First-principles data

cubic perovskite cesium cadmium bromide by PBEsol => volume 33.1 Å³ per atom [expt.: volume = 30.28 Å³/atom (diffraction)]
zinc-blende aluminum arsenide in F4̄3m, #216, +1.6% uniaxial strain along [001], other dimensions held by revPBE => energy relative to the unstrained cell 1.919 meV/atom, uniaxial stress, positive in tension 1.608 GPa
rock-salt lanthanum antimonide in Fm3̄m, #225, -1% biaxial strain in the (001) plane by PBEsol => resistivity times mean free path, ρλ (along c) 91.49 10⁻¹⁶ Ω m², energy relative to the unstrained cell 3.342 meV/atom, mean in-plane stress, positive in tension -1.644 GPa
Nb2WCN2 in P-6m2 by WC => density of states within about 0.2 eV of the Fermi level 0.268 states/eV per atom
fluorite-type AuIn₂, -2% uniaxial strain along [110] by PBEsol => resistivity at 300 K 7.6 μΩ cm [expt.: unstrained AuIn2 (Fm-3m): resistivity = 8 μΩ cm (295 K, quoted from Jan et al.)]
hcp zinc by LDA => density of states within about 0.2 eV of the Fermi level 0.186 states/eV per atom, Drude plasma energy (mean over directions) 9.085 eV, Drude plasma energy (in the basal plane) 8.595 eV, Drude plasma energy (along c) 9.991 eV, resistivity times mean free path, ρλ (mean over directions) 9.544 10⁻¹⁶ Ω m², resistivity times mean free path, ρλ (in the basal plane) 10.24 10⁻¹⁶ Ω m² [expt.: plasma energy = 10 eV, plasma energy = 10.01 eV]
HfAlCN in P3m1, #156 by r2SCAN => calculated smallest direct gap 0.383 eV
K in Im-3m by r2SCAN => resistivity at 300 K 3.4 μΩ cm [expt.: resistivity = 6.15 μΩ cm (273 K)]
W in Im-3m, -3% biaxial strain in the (001) plane, other dimensions held by LDA => density of states within about 0.2 eV of the Fermi level 0.473 states/eV per atom, mean Fermi velocity 8.840 10⁵ m/s, Drude plasma energy (mean over directions) 8.718 eV, Drude plasma energy (in the basal plane) 8.790 eV, Drude plasma energy (along c) 8.574 eV, resistivity times mean free path, ρλ (mean over directions) 6.667 10⁻¹⁶ Ω m² [expt.: W (Im-3m): product of resistivity and mean free path = 10.1 10⁻¹⁶ Ω m² (film, by Fuchs' model, Fuchs-Sondheimer fit of resistivity against thickness); unstrained W (Im-3m): plasma energy = 6.4 eV, plasma energy = 7 eV (infrared surface-wave interferometry)]
MgBeSe₂ in P3m1, #156 by MS2 => volume 21.5 Å³ per atom
hexagonal magnesium diboride, at 5 GPa by LDA => lowest optical phonon at the zone centre (negative if imaginary) 367.3 cm⁻¹
MgZnO₂ in P4/mmm, #123, +1.6% biaxial strain in the (110) plane by GW (G0W0 from PBE) => calculated band gap 3.20 eV [expt.: MgZnO2 (alloy, P63mc): band gap = 4.5 eV (film)]
face-centered cubic platinum by MEAM (force field) => longitudinal speed of sound in a polycrystal 4.185 km/s, transverse speed of sound in a polycrystal 1.753 km/s, elastic Debye temperature 239.2 K [expt.: longitudinal speed of sound = 3.96 km/s (298 K), transverse speed of sound = 1730 m/s, or 1.73 km/s (293 K), Debye temperature = 225 K (fcc, 298 K)]
3C-silicon carbide by GW (G0W0 from LDA) => calculated band gap 2.26 eV [expt.: band gap = 2.2 eV (3C, 298 K)]
AlBN₂ in R3m, #160, -1% biaxial strain in the (11-20) plane by PBEsol => shear modulus (Hill average) 141.9 GPa, Young's modulus (Hill average) 361.3 GPa, energy relative to the unstrained cell 3.031 meV/atom, mean in-plane stress, positive in tension -5.909 GPa, Poisson's ratio (Hill average) 0.273
MgHgS2 in P-4m2, -1% uniaxial strain along [001] by PBEsol on HSE06 bands + SOC => electron mobility at 300 K (mean over directions) 211.4 cm²/(V s), electron mobility at 300 K (along the stress) 211.3 cm²/(V s), electron mobility at 300 K (across the stress, on average) 211.4 cm²/(V s)
B1 strontium selenide, -0.75% uniaxial strain along [001] by MS2 => calculated smallest direct gap 3.184 eV [expt.: unstrained SrSe (NaCl structure, Fm-3m): smallest direct gap = 4.47 eV (2 K, at X)]
LiBSiO₄ in I4̄, #82, at 10 GPa by PBEsol => change in volume -8.239 %
B2 TiRu, +3% biaxial strain in the (110) plane by PET-OMat-S (machine-learned potential) => lowest optical phonon at the zone centre (negative if imaginary) 181.1 cm⁻¹
Hf2ZrC2N in P-3m1 by SevenNet-l3i5 (machine-learned potential) (remark: without LO-TO splitting) => top optical phonon 615 cm⁻¹
rock-salt barium telluride, at 2 GPa by PET-OMAD-S (machine-learned potential) => volume 39.5 Å³ per atom [expt.: BaTe (Fm-3m) at ambient pressure: volume = 42.62 Å³/atom (diffraction)]
rock-salt scandium monoselenide in Fm3̄m, #225 by AM05 => density of states within about 0.2 eV of the Fermi level 0.586 states/eV per atom, mean Fermi velocity 6.746 10⁵ m/s, shear modulus (Hill average) 42.91 GPa, Young's modulus (Hill average) 111.0 GPa, elastic constant C11 221.1 GPa, elastic constant C12 24.14 GPa
VP2 in P6/mmm by r2SCAN => calculated band gap 0.00 eV
InYNAs in P3m1, #156 by LDA => energy of formation -0.85 eV per atom